* SbSBr (Pnma), +0.75% (001) biaxial strain: HSE06@PBE calculated minimum vertical band gap 2.535 eV [experiment: unstrained SbSBr (Pnma): band gap 2.2 eV (single crystal, photoconductivity spectrum)]
* Na2KS3 (Amm2), +2.25% uniaxial strain along [100]: LDA calculated minimum vertical band gap 1.381 eV
* HfZrSe4 (P21/m), -3% uniaxial strain along [100]: r²SCAN calculated minimum vertical band gap 1.083 eV
* CdZn₂O₃ (Cm): LDA calculated minimum vertical band gap 0.169 eV
* Ag₃AuI₄ (P3m1), (0001) plane strained biaxially by -1.5%, remaining dimensions unchanged: GFN1-xTB (tight binding) calculated minimum vertical band gap 2.139 eV
* BaCaHfZrO₆ (I4̄), (100) plane strained biaxially by +1%, remaining dimensions unchanged: PBE0@PBE calculated minimum vertical band gap 6.330 eV
* K3TeF (Pm-3m), +1.2% biaxial strain in the (001) plane: GGA-PBE calculated minimum vertical band gap 2.452 eV
* YSc₂InN₄ (P2/m), under uniaxial strain of +0.5% in the [001] direction: GGA-PBE calculated minimum vertical band gap 0.802 eV
* PbSb2O6 (P-31m), +1% biaxial strain in the (11-20) plane: r2SCAN0 calculated minimum vertical band gap 4.706 eV
* hexagonal Ge₂Bi₂Te₅, -0.5% (0001) biaxial strain: rev-vdW-DF2 calculated minimum vertical band gap 0.575 eV
* MgCdZn₂Se₄ (Cm): LDA calculated minimum vertical band gap 1.076 eV
* Sb₄S₃Se₃ (P2₁/m): HSE calculated minimum vertical band gap 1.541 eV [experiment: Sb4S3Se3 (alloy, Pnma): band gap 1.33 eV (nanostructure, optical absorption)]
* rock-salt LiCl: GW (G0W0 from PBE) calculated minimum vertical band gap 9.097 eV [experiment: band gap 9.5 eV (approximate, exciton absorption not clearly separated, optical absorption)]
* MgZn₃O₄ (Amm2), under uniaxial strain of -1% in the [010] direction: HSE06@PBE calculated minimum vertical band gap 2.981 eV [experiment: MgZn3O4 (alloy, P63mc): band gap 3.83 eV (film, optical absorption)]
* Na₂SrGeS₄ (I4̄2m), under uniaxial strain of +3% in the [001] direction: rVV10 calculated minimum vertical band gap 2.415 eV [experiment: unstrained Na2SrGeS4 (R3c): band gap 3.8 eV (powder, optical absorption edge)]
* Li₁₆TaNbP₈O (R3): HSE06@PBE calculated minimum vertical band gap 2.604 eV
* Mg₃HgSe₄ (Pm), with the lattice vectors of Cd₃HgSe₄: HSE06+D3(BJ) calculated minimum vertical band gap 1.992 eV
* wurtzite InSb, at 3 gigapascals: PBEsol0 calculated minimum vertical band gap 0.878 eV [experiment: InSb (ZnS type, F-43m) at ambient pressure: band gap 0.17 eV (298 K)]
* CsGeBrI₂ (Pmm2): r²SCAN calculated minimum vertical band gap 0.654 eV
* W₄Se₇Te (Cm), -2.4% (100) biaxial strain: LDA calculated minimum vertical band gap 0.935 eV
* Sc₂InGaS₆ (P6̄m2): HSE calculated minimum vertical band gap 1.121 eV
* 2H-WTe₂, -0.75% (0001) biaxial strain: PBE0@PBE calculated minimum vertical band gap 2.267 eV
* Al₄SbP₃ (P4̄3m), with the lattice vectors of Al₄AsP₃: GGA-PBEsol calculated minimum vertical band gap 0.284 eV
* cuprite (Cu₂O), under uniaxial strain of -1.5% in the [111] direction: mBJ calculated minimum vertical band gap 0.803 eV [experiment: unstrained Cu2O (Pn-3m): band gap 2.17 eV]